Calculated properties

With MACE-MPA-0 (machine-learned potential), we obtain for orthorhombic SnIn [Imma, orthorhombic] an energy relative to the C2/m order of -0.004 meV/atom. Calculations on trigonal MnFeCo [P3m1, trigonal] with MEAM (force field) yield a volume of 11.7 Å³ per atom. With PET-OMAD-S (machine-learned potential), we obtain for 2H delafossite CuGaO₂ (+0.5% biaxial strain parallel to (112̄0)) an energy relative to the unstrained cell of 0.655 meV/atom and a mean in-plane stress, positive in tension of 1.901 GPa. With r²SCAN0, we obtain for AlN a calculated smallest direct gap of 6.720 eV. Experiment gives it a band gap of 6.0 eV (direct). With r²SCAN, we obtain for orthorhombic FeGe₂ [Fmmm, orthorhombic] (+4.5% shear deformation between [100] and [001]) a density of states within about 0.4 eV of the Fermi level of 0.308 states/eV per atom and a largest spin moment on one atom of 1.847 μB. Measurements on unstrained FeGe2 (tetragonal Al2Cu type, I4/mcm) find an ordered moment of 1.2 μB (for Fe). Calculations on Ag3In [P-6m2] with PET-MAD-S 1.6 (machine-learned potential) yield an energy relative to the Cm structure of 30.97 meV/atom. Calculations on Zr2InN2 [I4/mmm] (at 2 GPa) with GGA-PBEsol yield a density of states within about 0.2 eV of the Fermi level of 0.469 states/eV per atom. Calculations on orthorhombic Cs₂CoSiO₄ [Cmc2₁, orthorhombic] (FM ordering) with LAK yield a net moment of 0.38 μB per atom.